{"compound": "SbSiTe3", "space_group": "R-3, no. 148", "method": "HSE06", "computed direct gap Eg^dir [eV]": 0.76, "experiment": "band gap 0.6 eV (powder, optical absorption edge)"}
{"compound": "Y3Cu3Sb4", "space_group": "I-43d, no. 220", "method": "PBEsol", "computed direct gap Eg^dir [eV]": 0.40}